Computed values

InLi [Pm-3m], neutral interstitial N (N_i), supercell size: 32 atoms, chemical potential limit: Li-rich | DFT-PBEsol | formation energy: 0.8 eV
LiPS3 (110) [C2/m], film thickness 22.5 Å | vdW-DF2 | electron affinity: 4.5 eV
KSbS2 (001) [C2/c], film thickness 14.8 Å | DFT-r2SCAN | calculated band gap: 1.6 eV; vs observed: bulk KSbS2 (C2/c): band gap 1.67 eV (polycrystal, 300 K, database entry flagged as not calculated)
SnSiO4 [P2], neutral Sn vacancy (site 1 of 2), 36-atom cell | PBEsol0 | calculated widest gap near the Fermi level: 2.237 eV | calculated gap between filled and empty levels: 0.943 eV | net spin moment of the cell: 2 μB | largest spin moment on one atom: 0.411 μB